pekovite (SrSi2B2O8) | r2SCAN | mean atomic volume 11.1 A^3/atom [lab value: volume 11.08 Å³/atom (diffraction)]
Lu2HgSiO6 (space group P-1) | r2SCAN+rVV10 | mean atomic volume 12.9 A^3/atom
Sr4Sb2O9 (space group P21/c) | r2SCAN | mean atomic volume 14.3 A^3/atom
BaCo2NbN3 (space group Cm) | r2SCAN | mean atomic volume 14.0 A^3/atom